[DFT (PBEsol)] SrLiNaSiO4 [I-4], -3% (001) biaxial strain, out-of-plane dimension fixed (remark: without LO-TO splitting): ω_max(Γ) = 890 cm^-1
[PET-OMat-S (machine-learned potential)] Pd3Ti3GeSi2 [P-62m]: average volume per atom = 15.4 Å³ per atom
[DFT (PBEsol)] cubic tetranickel nitride, -1.2% (001) biaxial strain: near-Fermi-level density of states (DOS, window half-width ≈ 0.2 eV) = 1.615 states/eV per atom, near-EF spin polarization = -41.89 %, maximum site-projected spin moment = 0.639 Bohr magnetons, energy difference ΔE with respect to the unstrained lattice = 4.098 meV per atom, average in-plane stress (tensile positive) = -5.797 GPa
[DFT (PBEsol)] Mg2CaSb2 [P-3m1], +1% uniaxial strain parallel to [11-20] (remark: without LO-TO splitting): ω_max(Γ) = 243 cm^-1
[DSH] TiCs2F4Cl2 [C2/m]: calculated lowest direct band-gap energy E_dir = 8.161 eV
[DFT (r2SCAN)] OsYNaH6 [F-43m]: formation enthalpy = -0.59 eV atom⁻¹
[DFT (r2SCAN)] ZnCd2SeTe2 [I-4m2], +2.4% [001]/[100] shear strain: calculated lowest direct band-gap energy E_dir = 1.060 eV
[DFT (PBEsol)] Na2K3RbSb2 [P3m1]: calculated bandgap energy = 0.41 eV
[r2SCAN+rVV10] PbCdK2O4 [I-42m]: calculated bandgap energy = 1.29 eV
[HSE12s+SOC] CuHfSc2 [P4/mmm] (remark: without LO-TO splitting): ω_max(Γ) = 183 cm^-1
[DFT (r2SCAN)] Pd5AgS [P4/mmm]: D_calc = 10.30 g cm⁻³, average nearest-neighbor distance ⟨dNN⟩ = 2.539 Å, lattice parameter a = 3.948 Å, unit cell dimension c = 6.953 Å, average S-site bond length (8 nearest neighbors) = 2.438 Å
[DFT (r2SCAN)] MnPd2PtO6 [Cmmm], -0.75% biaxial strain in the (001) plane: lattice parameter a = 7.075 Å, b-axis length = 9.853 Å, unit cell dimension c = 3.207 Å, D_calc = 8.303 g cm⁻³, average nearest-neighbor distance ⟨dNN⟩ = 2.002 Å, shortest O–neighbor distance in the first coordination shell = 1.942 Å
[SCAN0] GaAuSe2 [P42/m], +2% (110) biaxial strain: calculated bandgap energy = 4.16 eV
[DFT (r2SCAN)] GeSi3 [R-3]: lattice parameter a = 9.510 Å, unit cell dimension c = 5.809 Å, D_calc = 3.436 g cm⁻³, average nearest-neighbor distance ⟨dNN⟩ = 2.345 Å, shortest Si–neighbor distance in the first coordination shell = 2.317 Å, longest Si–neighbour distance in the first coordination sphere = 2.446 Å
[PET-OMat-S (machine-learned potential)] Al2ZnW [I-4m2]: compression modulus = 143 GPa
[PBEsol+U] manganese hexafluorotitanate (MnTiF6) [Fm-3m], -2% uniaxial strain parallel to [111]: maximum site-projected spin moment = 4.245 Bohr magnetons, energy difference ΔE with respect to the unstrained lattice = 0.422 meV per atom, σ_uniaxial (tensile > 0) = -0.440 GPa
[DFT (r2SCAN)] InNdOSe2 [P4/nmm], P = 3 GPa: near-Fermi-level density of states (DOS, window half-width ≈ 0.2 eV) = 0.905 states/eV per atom, near-EF spin polarization = 95.33 %, maximum site-projected spin moment = 2.708 Bohr magnetons
[AM05] Mg3CdO4 [P-4m2]: average volume per atom = 13.0 Å³ per atom
[r2SCAN-L] Sr2N2Cl [C2/c], -3% (001) biaxial strain, out-of-plane dimension fixed: near-Fermi-level density of states (DOS, window half-width ≈ 0.2 eV) = 0.437 states/eV per atom
[r2SCAN+SOC] YAgK2I6 [R3]: formation enthalpy = -1.51 eV atom⁻¹
[optB86b-vdW] scheelite-type LuVO4 [I41/a]: formation enthalpy = -3.19 eV atom⁻¹
[r2SCAN+D4] Zn4HgS5 [I-4m2]: lowest ω_opt(Γ) (< 0 if imaginary) = 25.37 cm^-1, orientationally averaged electronic relative permittivity εr,∞ = 6.012, orientationally averaged refractive index in the long-wavelength limit = 2.452
[PBEsol+U] strontium tellurate (SrTeO4) [R-3m]: average volume per atom = 12.7 Å³ per atom; vs measured: SrTeO4 (Pbcn): volume = 15.40 Å³/atom (295 K, diffraction)
[PET-OMAD-S (machine-learned potential)] SnSi5C6 [P3m1]: c44 = 119.9 GPa, ν (Hill average) = 0.200, empirical Vickers hardness estimate = 22.17 GPa, longitudinal wave speed cL in a polycrystal = 9.788 km s⁻¹, polycrystalline shear wave velocity = 5.996 km s⁻¹, elastic-constant Debye temperature TD = 880.2 K